Simulation summary

In the lab, Ge1 Mg1 O3 (Pbca) shows an optical gap of 5.68 eV (polycrystal, 295 K, diffuse reflectance).
Q: What does DD-RSH-CAM give for Ge1 Mg1 O3 in P2_1/m?
A: The calculated VBM–CBM gap is 7.45 eV.

Q: What does r2SCAN+rVV10 give for Al2 Co5 Zr1 in R-3m (on the lattice of VCo5Al2) (remark: doubtful)?
A: The N(E) within ~0.2 eV of EF is 0.485 states/eV per atom, the spin polarisation near the Fermi level is -23.89 % and the highest spin moment of any atom is 2.128 μ_B.

Q: What does DFT (PBEsol) give for Mg3 O8 P2 in Cmce (remark: doubtful)?
A: The hole conductivity effective mass (directional harmonic mean) is 2.646 m₀.

Q: What does r2SCAN meta-GGA give for Al7P6Sb in Cm (+1.5% uniaxial strain along [010])?
A: The electron band mass is 0.34 m₀.

Q: What does Stillinger-Weber (force field) give for Cd2 Hg1 Se3 in P3m1?
A: The Voigt–Reuss–Hill shear modulus is 26.62 GPa, the aggregate Young's modulus Y (VRH) is 68.39 GPa, the C11 is 91.35 GPa, the C12 is 35.10 GPa, the C13 is 32.22 GPa and the C33 is 94.28 GPa.

Q: What does DFT (PBEsol) give for Al8PAs3Sb4 in C2 (+1.5% uniaxial strain along [010], other dimensions held)?
A: The electron band mass is 0.33 m₀.

Task: estimate the HSE06 hybrid DFT result for ordered In0.5Al0.5Se in P4/mmm (on the lattice of InSbSe2).
Answer: N(E) within ~0.2 eV of EF 0.455 states/eV per atom and mean Fermi velocity ⟨vF⟩ 8.130 10⁵ m/s

Q: What does MACE-MPA-0 (machine-learned potential) give for Ca4Ni4Ga in C2/m (remark: without LO-TO splitting)?
A: The highest phonon wavenumber at q = 0 (without LO–TO splitting) is 203 1/cm.